DFT results

With DFT (r2SCAN), we obtain for hexagonal Ca₃Pt (space group No. 194) an enthalpy of formation of -0.49 eV per atom.
Calculations on rhombohedral KInTe₂ (space group No. 160) with r2SCAN+rVV10 yield an enthalpy of formation of -0.62 eV per atom.
As measured, FeP (Pnma) has a bulk modulus of 205 GPa (MnP-type orthorhombic, high-pressure diffraction). Calculations on murashkoite (FeP) with DFT (r2SCAN) yield a bulk modulus B0 of 170 GPa.
With the study of doping limits (r2SCAN+rVV10, against HSE06's band edges), we obtain for InGa3Te4 (space group P2/m) an EF − EV at the p-type doping limit of -0.41 eV.
With r2SCAN0, we obtain for monoclinic SrY₂F₈ (space group No. 12) a cell volume per atom of 13.0 Å³ per atom.
Measurements on SnNbS2 (P63/mmc) find a density of 5.51 g/cm³ (X-ray density, X-ray powder diffraction). With r2SCAN+rVV10, we obtain for SnNbS2 (space group R-3m) a density of 5.46 g cm⁻³, an energy above the lowest-energy combination of other phases of 75 meV per atom, a cohesive energy per atom of 5.04 eV per atom and a density of states at the Fermi level of 0.47 per eV per atom.
With DFT (r2SCAN), we obtain for rhombohedral Pt₂Te₃ (space group No. 148) a calculated E_gap of 0.00 eV.
Calculations on monoclinic Sc₂AlN (space group No. 15) with DFT (r2SCAN) yield a modulus of rigidity of 83 GPa and a Young's modulus (Y) of 198 GPa.
As measured, Ba2CaWO6 (I4/m) has a band gap of 3.6 eV (powder, diffuse reflectance). Calculations on double perovskite Ba₂CaWO₆ (space group No. 225) with DFT (r2SCAN) yield a calculated minimum vertical gap between the valence and conduction bands of 3.32 eV.
Calculations on the triclinic Pd₄Sb(113) surface (space group No. 2) with DFT (r2SCAN) yield a WF of 4.87 eV.
Calculations on tetragonal Sc₂W₇ (space group No. 139) with r2SCAN+rVV10 yield a cell volume per atom of 17.4 Å³ per atom.
Calculations on rhombohedral Ca₃V₂O₈ (space group No. 167) with DFT (r2SCAN) yield a cell volume per atom of 13.3 Å³ per atom.
Calculations on the (10-12) surface of NiAs-type NbS (space group P63/mmc) with DFT (r2SCAN) yield a surface energy γ of 0.79 J m⁻².
With DFT (r2SCAN), we obtain for tetragonal Ca₃AsTe (space group No. 139) a cell volume per atom of 29.4 Å³ per atom.
With DFT-PBEsol, we obtain for cubic Sc₂Ti₆N₇ (space group No. 225) a bulk modulus B0 of 243 GPa.
Calculations on the Vac_Mn (q = 0) defect in tetragonal Mn₂Co₃Si₈ (space group No. 123) with DFT (r2SCAN) yield a change in total supercell magnetisation on introducing a vacancy of 0.00 μ_B.